Simulation summary

Task: estimate the r2SCAN+rVV10 result for PdNi8 (I4/mmm).
Answer: net magnetization 0.7 μB/atom

Task: estimate the r2SCAN+rVV10 result for CuNiGe3O8 (Cm) (-1.5% biaxial strain in the (100) plane).
Answer: net magnetization 0.2 μB/atom

Q: What does r²SCAN give for FeRu2In (R-3m)?
A: The net magnetization is 0.0 μB/atom.

Task: estimate the HSE result for Zr2VWCo2Si4 (C222).
Answer: net magnetization 0.7 μB/atom

Task: estimate the TASK result for Cs2SrMnI4Br2 (I4/mmm).
Answer: net magnetization 0.5 μB/atom

Q: What does r²SCAN give for TbRu2B2 (I4/mmm)?
A: The net magnetization is 1.2 μB/atom.

Q: What does optB88-vdW give for OsHBr6 (C2/m) (at 2 GPa)?
A: The net magnetization is 0.0 μB/atom.

Q: What does optB88-vdW give for FePt2Cd (P4/mmm)?
A: The net magnetization is 0.9 μB/atom.

Task: estimate the mBEEF result for ScZrCoZn (P4mm) (+3% shear strain between [001] and [100]).
Answer: net magnetization 0.2 μB/atom

Q: What does GGA-PBEsol give for cubic perovskite BaFeO3?
A: The net magnetization is 0.7 μB/atom.
Measurements on it find a saturation moment per atom of 0.7 μB (cubic perovskite, powder, in a saturating field, magnetisation).

Q: What does HSE give for Au4MnCu (P2/m)?
A: The net magnetization is 0.8 μB/atom.

Q: What does LAK give for NaIrF6 (R-3m)?
A: The net magnetization is 0.2 μB/atom.

Q: What does SCAN give for VFe3 (Pm-3m) (remark: doubtful)?
A: The net magnetization is 1.2 μB/atom.

Q: What does PBEsol+SOC give for FrRuCl6 (R-3) (remark: not the ground state)?
A: The net magnetization is 0.4 μB/atom.

Q: What does HSE give for CrWF6 (R-3)?
A: The net magnetization is 0.0 μB/atom.

Q: What does HSE give for VAu4 (I4/m) (remark: not the ground state)?
A: The net magnetization is 0.4 μB/atom.
When it is measured, the saturation moment per atom is 0.2013 μB (pulsed-field magnetization).

Task: estimate the LDA+SOC result for MnSn4 (Fmmm).
Answer: net magnetization 0.0 μB/atom

Q: What does HSE give for CoNiHg2 (P4/mmm)?
A: The net magnetization is 0.4 μB/atom.

Task: estimate the DFT-LDA result for CuCrSe2 (R3m) (at 5 GPa).
Answer: net magnetization 0.7 μB/atom

Task: estimate the HSE result for FrOsF6 (R-3m) (-1% biaxial strain in the (10-10) plane).
Answer: net magnetization 0.4 μB/atom

Q: What does vdW-DF2 give for Co3Ga2Ge (Cmmm)?
A: The net magnetization is 0.3 μB/atom.

Q: What does MVS give for HfV2PtS8 (C2/m)?
A: The net magnetization is 0.2 μB/atom.

Q: What does GGA-PBEsol give for D022 VPd3 (+3% shear strain between [100] and [001])?
A: The net magnetization is 0.1 μB/atom.

Task: estimate the DFT-LDA result for AuBe5-type ZrNi5 (F-43m).
Answer: net magnetization 0.0 μB/atom

Task: estimate the DFT-LDA result for CaMn2P2 (P-3m1) (+1.5% uniaxial strain along [0001]).
Answer: net magnetization 0.8 μB/atom

Task: estimate the GGA-PBEsol result for Rb3Cr3TeS5 (Cm).
Answer: net magnetization 0.8 μB/atom

Q: What does optB86b-vdW give for Ni3TeO6-type ScSbMn2O6 (remark: not the ground state)?
A: The net magnetization is 1.0 μB/atom.

Q: What does r²SCAN give for ordered Co4Sn0.5Ge0.5 (C2/m)?
A: The net magnetization is 1.3 μB/atom.

Q: What does r2SCAN+SOC give for SrMn2Bi2 (P-3m1) (on the lattice of CaMn2Bi2)?
A: The net magnetization is 2.0 μB/atom.

Task: estimate the TM result for KMnSe2 (I-4m2).
Answer: net magnetization 1.0 μB/atom

Q: What does HSEsol give for L21 Co2FeSi (-2.4% uniaxial strain along [001])?
A: The net magnetization is 1.5 μB/atom.
In experiments on unstrained Co2FeSi (L2_1 Heusler, Fm-3m), the saturation moment per atom is 1.5 μB.

Q: What does GGA-PBEsol give for MnNi (Pmma) (on the lattice of MnPt)?
A: The net magnetization is 0.0 μB/atom.